DFT results

Formula, Symmetry, System, experimental value, Method, Result
Sr₂TiTaO₆(1 0 0) surface, I4/m, -, -, r2SCAN+D3, work function Φ 2.68 eV
MnCoRuSb, F4̄3m, -, -, r²SCAN, magnetization M 1.25 μB per atom
Zn₁₀Si₉As₄P₁₂Te₄, I4̄, -, -, r2SCANh, theoretical band gap 1.94 eV
RuAsTe, P21/c, -, -, r²SCAN, G 93 GPa; modulus of elasticity 225 GPa
TaBO₄(1 1 2) surface, I4₁/a, -, -, r²SCAN, surface energy γ 0.75 J m-2
cubic CdS, F4̄3m, -, volume = 24.81 Å³/atom (diffraction), r2SCAN+rVV10, atomic volume 25.0 Å³ per atom
Nb₂O₅, P2₁/c, -, "Nb2O5 (orthorhombic, Pbam): band gap = 3.5 eV", HSE, theoretical smallest direct gap 3.30 eV
ZrTaB4, R-3m, (01-18) surface, -, r²SCAN, work function Φ 4.08 eV